Computed values

Calculations on Zr2B2N (R-3m) with GGA-PBEsol yield a bulk modulus K of 256 GPa.

Calculations on BeGa4Se7 (P1) with HSEsol yield a computed direct band gap of 2.13 eV and a crystal density of 5.11 g/cm^3.

Calculations on Al3O3(PO4) (R3m) with r²SCAN yield a total (electronic + ionic) dielectric constant of 7.

With r²SCAN, we obtain for Ti3W2MoC6 (R-3m) a volume of 10 Å3/atom.

Calculations on Ca4SiN4 (P-43m) with GGA-PBEsol yield a formation energy per atom of -0.8 eV per atom.

As measured, ZnSnP2 (I-42d) has a thermal conductivity of 4.2 W/(m K) (polycrystal, 300 K, flash thermal diffusivity). Calculations on chalcopyrite ZnSnP2 (I-42d) with Boltzmann equation in r2SCAN yield a ratio of coherence conductivity κ_c to total lattice thermal conductivity κ_L at room temperature (BTE with the r2SCAN functional) of 0.45 %, a ratio of maximum to minimum directional lattice thermal conductivity at room temperature from the Boltzmann transport equation with the r2SCAN functional of 1.03, a r2SCAN BTE phonon thermal conductivity κ_ph in the direction of poorest heat conduction at room temperature of 37.87 W/(m K), a r2SCAN BTE mode-averaged phonon linewidth normalized by frequency at room temperature of 0.36 %, an average κ_L at room temperature (BTE, r2SCAN) of 38.19 W/(m K) and an average lattice thermal conductivity at room temperature for a grain size of 20 nm (r2SCAN) of 4.3 W/(m K).

Calculations on CaDy16HfSe8S19 (Cm) with r²SCAN (remark: 4f moments left out) yield a net magnetic moment μ of 0.0 μB per atom.

Calculations on La3InSiTe7 (P63) with r²SCAN yield a computed Kane parameter E_p for the transition across the lowest direct bandgap of 0.00 eV.

With r²SCAN, we obtain for LiNi7O8 (P-1) a volume of 9 Å3/atom.

Calculations on a Ta2WB2(301) slab (P4/mbm) with r²SCAN yield a workfunction of 4.3 eV.

Calculations on Ga4Sb3As (P-43m) with r2SCAN+rVV10 yield a formation energy per atom of -0.2 eV per atom.

Calculations on Ag2SnTeSe2 (Cmc21) with HSE06+D3 yield a computed direct band gap of 0.86 eV, a crystal density of 6.05 g/cm^3 and a decomposition energy ΔE_d (compound minus competing phases) of 86 meV per atom.

With r²SCAN, we obtain for LiTa2N3 (P63/mcm) a ρλ product of 36.5 10⁻¹⁶ Ω m², a best-axis ρλ product of 30.6 10⁻¹⁶ Ω m², a worst-axis ρλ product of 58.8 10⁻¹⁶ Ω m² and a current spin polarization P (majority minus minority) of 0.00 %.

With DD-r2SCANH with spin-orbit coupling, we obtain for ZnAlRhO4 (Imma) a DD-r2SCANH minimum direct gap minus fundamental gap of 0.00 eV.

With r²SCAN, we obtain for PaB12 (Fm-3m) a crystal density of 5.69 g/cm^3, a decomposition energy ΔE_d (compound minus competing phases) of -58 meV per atom, an energy of cohesion of 6.51 eV per atom and a density of states at the Fermi energy of 0.28 per eV per atom.

With r²SCAN, we obtain for Na2ScAlS4 (P2/m) a formation energy per atom of -1.7 eV per atom.

Experiment gives CuTaN2 (R-3m) a band gap of 1.5 eV (delafossite, powder, diffuse reflectance). With HSE, we obtain for delafossite CuTaN2 (R-3m) a computed E_gap of 1.5 eV.

Calculations on a Ca2ScTaO6(10-1) slab (P-1) with r²SCAN yield a specific surface energy of 1.4 J m-2.

Calculations on LiBaC12 (P6/mmm) with r²SCAN yield a volume of 10 Å3/atom.

With r2SCAN+U, we obtain for K7Ba5Cu7O12 (Amm2) a formation energy per atom of -1.7 eV per atom.

With r2SCAN+rVV10, we obtain for PtBiSb (P213) a formation energy per atom of -0.4 eV per atom.

With r2SCAN+rVV10, we obtain for LaCuPO (P4/nmm) a minimum principal-axis plasma energy ħω_p,min of 0.67 eV, a principal plasma energy ratio ħω_p,mid/ħω_p,max of 1, a solar-weighted absorptance of a planar surface of 63 %, a visible light transmission (VLT) at 10 nm film thickness of 57 %, a plasmonic quality factor −ε_1/ε_2 at 1064 nm of 0.74 and a spectral reflectance at 1064 nm of 65 %.

With r2SCAN+rVV10, we obtain for Ca2ZrN2 (R-3m) a volume of 17 Å3/atom.

Calculations on LuHfVB6 (Pbam) with HSE yield a formation energy per atom of -0.9 eV per atom.

Calculations on BeAl10O16 (R3m) with r²SCAN yield a crystal density of 3.68 g/cm^3, a decomposition energy ΔE_d (compound minus competing phases) of 53 meV per atom and an energy of cohesion of 6.39 eV per atom.

Calculations on Dy6ReO12 (P21/c) with GGA-PBEsol yield a volume of 13 Å3/atom.

Calculations on SnGeS2 (P21/m) with r2SCAN+rVV10 yield a crystal density of 3.93 g/cm^3, a decomposition energy ΔE_d (compound minus competing phases) of 178 meV per atom, an energy of cohesion of 3.66 eV per atom and a density of states at the Fermi energy of 0.12 per eV per atom.

Calculations on a Sc7Ti4N12(21-3) slab (P1) with r²SCAN yield a specific surface energy of 1.3 J m-2.

With r²SCAN, we obtain for ScOF (P-6m2) a bulk modulus K of 131 GPa.

With r2SCAN+rVV10, we obtain for a ScNb4Te4(100) slab (I4/m) a specific surface energy of 0.8 J m-2.

With r2SCAN+DMFT at 600 K with a fixed double counting, we obtain for Co5CdIn10 (P2/m) (remark: with mostly assumed scattering) a DMFT-calculated S²/ρ in the PM phase at 600 K of 4.5 μW/(cm K²) and a paramagnetic DMFT electronic thermal conductivity at 600 K of 7.1 W/(m K).

Calculations on Mo2Tc (P-3m1) with linear response in r2SCAN yield an electron-phonon coupling parameter λ_el-ph of 1.63.